DFT results

Calculations on NbMnLi3O6 [C2, #5] with HSE06 yield a calculated smallest direct gap of 3.95 eV.

Calculations on C4H20MnN2O10S2 [P-1, #2] with r²SCAN+U+rVV10 yield a B/G of 2.42, a vl of 4.87 km s⁻¹, a vt of 2.51 km s⁻¹, a Debye sound velocity vD of 2.81 km s⁻¹, a T_Debye of 413 K and a minimum lattice thermal conductivity κ_min of 1.3 W/m-K.

Calculations on GaCo3 [P63/mmc, #194] with r2SCAN yield an atomic volume of 11.4 A^3/atom.

Calculations on C20H22AuF6N2O6Sb [P-1, #2] with r²SCAN+rVV10 yield an avg. Bader charge (N) of -1.34 e, an avg. Bader charge (H) of 0.07 e, an avg. Bader charge (Au) of 0.59 e, an avg. Bader charge (Sb) of 3.39 e, an avg. Bader charge (C) of 0.42 e and an avg. Bader charge (O) of -1.16 e.

Calculations on GaCo2SrN [Cmcm, #63] with r2SCAN yield a mean Bader atomic volume of strontium of 16.2 Å3, a mean Bader atomic volume of cobalt of 14.2 Å3, a mean Bader atomic volume of gallium of 16.9 Å3 and a mean Bader atomic volume of nitrogen of 13.2 Å3.

With r²SCAN+rVV10, we obtain for HfCr2K3Se6 [C2/m, #12] an atomic volume of 24.5 A^3/atom.

With r2SCAN, we obtain for AgPd2Ti [P4/mmm, #123] a nearest-neighbour bond length d(Ti–Pd) of 2.70 angstrom and a nearest-neighbour bond length d(Pd–Ag) of 2.78 angstrom.

Calculations on NbGd3O7 [Cmcm, #63] with r²SCAN shifted to the HSE06 gap yield an E_onset (direct absorption, α = 1/μm) of 4.54 eV, a calculated onset energy in excess of the band gap Eg of 0.43 eV, an E_onset (direct absorption, α = 10/μm) of 5.02 eV, an optical absorption coefficient for vertical transitions at a wavelength of 589 nm of 0.00 per μm and a η_max of an ideal 0.5 μm thick solar cell (direct transitions only) of 0.0 %.

With r2SCAN, we obtain for Rh4Ni2Zr2B [I4/mmm, #139] an atomic volume of 13.6 A^3/atom.

Calculations on NaK2I3 [Immm, #71] with r²SCAN+rVV10 yield a magnitude of the Na quadrupole coupling constant of 0.716 MHz and a highest ν_NQR(Na) of 0.378 MHz.

Calculations on InPtScLi [F-43m, #216] with r2SCAN yield an atomic volume of 17.3 A^3/atom.

Calculations on Ga4Eu3Ge6 [C2/m, #12] with r2SCAN yield an atomic volume of 21.8 A^3/atom. In experiments on it, the volume is 22.04 Å³/atom (diffraction).

Calculations on RhPtCa2O6 [C2/m, #12] with HSE06 yield a calculated smallest direct gap of 1.57 eV.

With r2SCAN, we obtain for Y5SiS4 [I4/m, #87] a ρλ along the worst axis of 18.2 ×10⁻¹⁶ Ω m².

With r2SCAN, we obtain for Ga9Au2La3 [Immm, #71] a ρλ along the worst axis of 27.8 ×10⁻¹⁶ Ω m².

Calculations on IrFe2Ti [P4/mmm, #123] with r2SCAN yield a local magnetic moment on Ti of -0.57 μB, a local magnetic moment on Fe of 2.78 μB and a local magnetic moment on Ir of 0.30 μB.